DFT results

compound & symmetry & case & method & result & lab value \\
\hline
tetragonal ZnSr$_{4}$O$_{5}$ & I4, tetragonal & - & HSE06+BSE & RI at 589 nm (incl. excitons) 2.031 & - \\
rhombohedral Ag$_{3}$RhBa$_{4}$ & R$\bar{3}$m, rhombohedral & - & PET-MAD-S 1.6 (machine-learned potential) & lowest optical-branch frequency at the BZ center (negative for an imaginary mode) 40.67 cm^-1 & - \\
tetragonal CSe$_{2}$ & P4$_{2}$/mnm, tetragonal & at 3 GPa & HSE12+SOC & calculated band gap 2.17 eV & - \\
1T-NbTe$_{2}$ & P$\bar{3}$m1, trigonal & - & rev-vdW-DF2 & atomic volume 26.5 Å³/atom & NbTe2 (C2/m): volume 26.20 Å³/atom (diffraction) \\